Simulation summary

## 2H-CuAlO<sub>2</sub>, -1.5% axial strain in the [0001] direction
DFT-HSE06 results
computed bandgap energy: 3.67 eV

## Cu<sub>2</sub>FeSnS<sub>4</sub> [No. 42]
MACE-MPA-0 (machine-learned potential) results
cell volume per atom: 20.1 A^3/atom
lab value: Cu2FeSnS4 (P-42m): volume 19.84 Å³/atom (diffraction)

## ZrGeO<sub>4</sub> [No. 115]
rigid-ion Morse (force field) results
lowest optical phonon frequency at Γ (imaginary shown as negative): -164.0 cm⁻¹

## Mn<sub>2</sub>Pt<sub>3</sub>Ni<sub>3</sub> [No. 99], +3% axial strain in the [100] direction
vdW-DF-C09 results
density of states within about 0.2 eV of the Fermi energy: 1.044 states/eV per atom
DOS spin polarization near E<sub>F</sub>: 14.53 %
maximum site-projected spin moment: 3.567 μB

## MnCl<sub>2</sub> [No. 166], lattice fixed to that of NiCl<sub>2</sub>
DFT (LDA) results
maximum site-projected spin moment: 4.244 μB

## Ca<sub>3</sub>Ag<sub>3</sub>PAs<sub>2</sub> [No. 174], +2.4% (0001) biaxial strain, out-of-plane dimension fixed
DFT-PBEsol results
elastic strain energy: 11.33 meV atom⁻¹
average of the two in-plane principal stresses (tension taken as positive): 3.558 GPa

## InGaP<sub>2</sub> [No. 156]
DFT-PBE results
unit cell dimension a: 4.041 Å
lattice constant c: 6.676 Å
calculated density: 4.334 g/cc
average nearest-neighbor distance: 2.437 Å

## Pt3IrGeSi3 [Pm], at 16 GPa
MACE-MPA-0 (machine-learned potential) results
cell volume per atom: 14.4 A^3/atom

## SnO, sheet
RPBE results
remark: without LO-TO splitting
ω<sub>max</sub>(Γ): 493 cm⁻¹

## SrPBr [No. 107]
MACE-MPA-0 (machine-learned potential) results
bulk modulus B<sub>0</sub>: 16 GPa

## LiYF<sub>4</sub> [No. 166]
WC results
CBM effective mass: 0.61 m₀

## Bi<sub>2</sub>AsSb<sub>3</sub>Se<sub>4</sub>Te<sub>5</sub>, sheet, -1.2% uniaxial strain along the shortest lattice vector
DFT (LDA) results
remark: doubtful
IP: 5.09 eV